DFT results

- AlFe$_2$B$_2$ MAB phase: TASK net moment 0.63 μB/atom; vs measured: net moment 0.48 μB/atom (at 2 K, by magnetometry, on a single crystal)
- C17H15NO4 [P1], at 3 GPa: HSE06+D3 theoretical band gap 3.29 eV
- Hf-Fe-Ni compound Hf$_2$Fe$_3$Ni$_4$ [C2/m]: DFT-PBEsol mean distance from the Fe site to its 8 nearest neighbours 2.387 Å
- RhRb$_5$SO$_2$ [P4/mmm]: DFT-HSE06 theoretical band gap 2.50 eV
- indium gallium phosphide (In$_3$GaP$_4$) [Amm2], biaxially strained by +0.75% in the (001) plane: DFT-r2SCAN lattice constant a 4.125 Å, lattice constant b 8.255 Å, lattice constant c 11.51 Å, density 4.561 g/cm³, mean distance to the nearest neighbour 2.467 Å, shortest distance from P to its first shell of neighbours 2.403 Å
- Ir-Co-Pt compound IrCo$_6$Pt [P-6m2]: HISS net moment 1.66 μB/atom
- cesium tetrafluoroantimonate(III) [C2]: DFT-r2SCAN energy of formation -2.75 eV/atom
- nickel diselenide [P-3m1]: rVV10 energy of formation -0.26 eV/atom; vs measured: NiSe2 (Pa-3): formation enthalpy -26 kcal/mol (298 K)
- SnTi$_4$S$_7$Se$_3$ [P3m1], with the lattice vectors of Hf$_4$SnS$_7$Se$_3$: HSE06+D3(BJ) theoretical band gap 0.88 eV
- Ti-Ta-Co-Ir compound TiTaCo$_3$Ir [R3m]: DFT-r2SCAN density of states within about 0.2 eV of the Fermi level 0.913 states/eV per atom, spin polarisation near the Fermi level -23.26 %, largest spin moment on one atom 1.611 μB
- ZnHgSTe [R3m]: vdW-DF2 lowest optical phonon at the zone centre (negative if imaginary) 27.01 cm⁻¹
- W-Mo-Ir-Cu compound WMoIrCu [Pmm2], at p = 20 GPa: DFT (LDA) density of states within about 0.2 eV of the Fermi level 0.640 states/eV per atom, mean Fermi velocity 4.294 10⁵ m/s
- barium zinc oxide (Ba$_4$ZnO$_5$) [I4]: rigid-ion Morse (force field) (remark: doubtful: it relaxed to a cell whose proportions differ from the given one's by over 8%) lowest optical phonon at the zone centre (negative if imaginary) -108.3 cm⁻¹
- barium chromium oxide (BaCr$_2$O$_5$) [Pmmn], [001] axis strained by +4.5%, remaining dimensions unchanged: DFT-r2SCAN uniaxial stress, positive in tension 2.910 GPa
- Mg-Nb-Rh compound MgNbRh$_2$ [Fm-3m]: MN15-L theoretical band gap 0.00 eV
- antimony triselenide [R-3c]: PBE0 theoretical smallest direct gap 1.684 eV; vs measured: Sb2Se3 (orthorhombic, Pnma): smallest direct gap 1.17 eV (298 K)
- FeSeO [P21/c], +2.4% biaxial strain in the (100) plane: DFT-HSE06 (remark: doubtful: the k-points may have missed a band edge, or a crossing of bands) theoretical smallest direct gap 3.066 eV
- carbon dioxide [Pnma], Pnma symmetry before optimization: r2SCAN0 theoretical smallest direct gap 9.565 eV
- nickel germanide (Ni$_7$Ge) [P-6m2], biaxially strained by +3.6% in the (0001) plane: HISS theoretical band gap 0.00 eV
- GaAlZn$_2$Ag$_2$Se$_6$ [P1], -3% strain applied along the [010] axis: DFT-HSE06 theoretical band gap 1.30 eV
- Cd$_3$SnSeTe$_3$ [Amm2]: PET-OMat-S (machine-learned potential) volume 34.0 Å³/atom
- Cd$_3$PCl$_3$ [Pm]: PET-OMat-S (machine-learned potential) volume 32.4 Å³/atom; vs measured: Cd3PCl3 (P-3m1): volume 25.71 Å³/atom (diffraction)
- manganese rhodium cobalt silicide (MnRhCoSi) [F-43m], biaxially strained by -3% in the (001) plane: DFT-PBEsol density 8.628 g/cm³, mean distance to the nearest neighbour 2.486 Å, shortest distance from Si to its first shell of neighbours 2.486 Å, longest distance from Si to its first shell of neighbours 2.486 Å, strain normal to the (001) plane 4.807 %
- iron copper oxide (FeCuO$_3$) [R-3]: DFT-HSE06 (remark: doubtful) net moment 0.00 μB/atom
- magnesium lanthanum iridium germanide (MgLaIrGe$_2$) [I-4m2], +3.6% strain applied along the [001] axis: DFT-HSE06 theoretical band gap 0.00 eV
- C$_6$H$_2$F$_4$O$_2$ [P2$_1$/c], at p = 3 GPa: DD-RSH-CAM theoretical smallest direct gap 6.462 eV
- copper zinc aluminum telluride (CuZn$_2$AlTe$_4$) [C2]: DFT-r2SCAN volume 28.0 Å³/atom
- Ce-Co-Zn compound Ce$_3$Co$_2$Zn$_2$ [C2/m], at p = 3 GPa: SOGGA density of states within about 0.2 eV of the Fermi level 1.535 states/eV per atom
- Ca-Mg-Al compound CaMgAl$_4$ [F-43m]: DFT (LDA) theoretical band gap 0.00 eV
- selenium hexafluoride [Im-3m], at p = 6 GPa: rev-vdW-DF2 elastic constant C11 145.0 GPa, elastic constant C12 12.61 GPa, elastic constant C44 -5.86 GPa
- C$_4$H$_{10}$F$_4$GeS$_2$ [P2$_1$/c], at p = 1.5 GPa: HSE06+D3(BJ) theoretical band gap 6.00 eV
- calcium cobalt nickel germanide (CaCoNiGe$_2$) [I-4m2], biaxially strained by -1% in the (001) plane: PBEsol+SOC net moment 0.12 μB/atom